Calculated properties

* vacancy-ordered double perovskite Cs₂PtCl₆ (space group Fm-3m), +1% axial strain along [111] at fixed cross-section: DFT (LDA) hole mass (harmonic mean over directions) 3.268 m_e
* Ge2Bi2O5 (space group P-3m1): DFT (LDA) calculated band gap 0.00 eV
* Pd₂Si (space group P6₃/mmc), pressurized to 3 GPa: AM05 volume 13.6 Å³/atom [experiment: Pd2Si (P-62m) at ambient pressure: volume = 13.94 Å³/atom (diffraction)]
* In₂O₃ (space group R-3), shear strain of +3.6% between the [0001] and [11-20] directions: BLYP+D3(BJ) energy relative to the unstrained cell 2.519 meV/atom, shear stress 1.577 GPa
* Nb₂CN (space group P4/nmm), -2.4% axial strain along [001] at fixed cross-section: DFT-r2SCAN density of states within about 0.2 eV of the Fermi level 0.399 states/eV per atom, uniaxial stress, positive in tension -17.99 GPa
* simple cubic Sb: r²SCAN+rVV10 bulk modulus 63 GPa [experiment: Sb (R-3m): bulk modulus = 38.3 GPa (298 K)]
* polar orthorhombic ZrO₂, +1% biaxial strain parallel to (001): DFT (LDA) calculated smallest direct gap 3.936 eV [experiment: unstrained ZrO2 (monoclinic, P21/c): smallest direct gap = 5.3 eV (electron energy loss spectroscopy)]
* MoAsBr (space group R3m), pressurized to 2 GPa: GW (G₀W₀@PBE) calculated smallest direct gap 1.141 eV
* ordered Sb₂S₁.₅Te₁.₅ (space group C2/m), +2.4% uniaxial strain parallel to [001]: DFT (LDA) energy relative to the unstrained cell 2.828 meV/atom, uniaxial stress, positive in tension 1.352 GPa
* ordered Hf₀.₂₅Ti₀.₇₅O₂ (space group C2/m), -1% biaxial strain parallel to (100): DFT-PBEsol hole mass (harmonic mean over directions) 3.256 m_e, energy relative to the unstrained cell 2.292 meV/atom, mean in-plane stress, positive in tension -3.192 GPa
* PbCdS₂ (space group Cm), -2.25% axial strain along [001] at fixed cross-section: HSE06@PBE calculated band gap 1.57 eV
* Ho₂O₂S (space group P-3m1): DFT-PBE largest spin moment on one atom 3.835 μB [experiment: ordered moment = 7.9 μB (for Ho, 1.5 K)]
* Ti₂NbVN₄ (space group C2/m): DFT-r2SCAN density of states within about 0.2 eV of the Fermi level 0.450 states/eV per atom
* ScGa3O6 (space group Cm): DFT-PBE (remark: without LO-TO splitting) highest zone-center phonon 708 cm-1
* PbMgS₂ (space group P3m1): DFT-PBEsol volume 21.5 Å³/atom
* Ba₂LaTaO₆ (space group P4/mmm): MACE-MPA-0 (machine-learned potential) formation energy -3.03 eV/atom
* cubic BaCl2 (space group Fm-3m): AM05 volume 32.6 Å³/atom [experiment: volume = 32.95 Å³/atom (diffraction)]
* PbBr₂, nanosheet: DFT-PBE electron affinity 4.29 eV
* W (space group Im-3m), -4.5% biaxial strain parallel to (001): WC density of states within about 0.2 eV of the Fermi level 0.520 states/eV per atom, mean Fermi velocity 8.208 10⁵ m/s
* ordered Ga₀.₅Al₀.₅N (space group P3m1): DFT-PBEsol volume 10.9 Å³/atom
* wurtzite GaN, +0.75% biaxial strain parallel to (0001): GFN1-xTB (tight binding) energy relative to the unstrained cell 0.966 meV/atom, mean in-plane stress, positive in tension 1.571 GPa
* PtPdSi2 (space group Pmc21), +3% shear strain between [010] and [100]: SCAN density of states within about 0.2 eV of the Fermi level 0.245 states/eV per atom
* ordered Si₀.₇₅Ge₀.₂₅O₂ (space group C2): AM05 calculated smallest direct gap 4.686 eV
* TiVO₄ (space group I-4m2), starting from the F₂₂₂ structure: PBEsol+U density of states within about 0.2 eV of the Fermi level 0.514 states/eV per atom, spin polarisation near the Fermi level 100 %, largest spin moment on one atom 1.154 μB, energy relative to the I-4m2 structure 0.00 meV/atom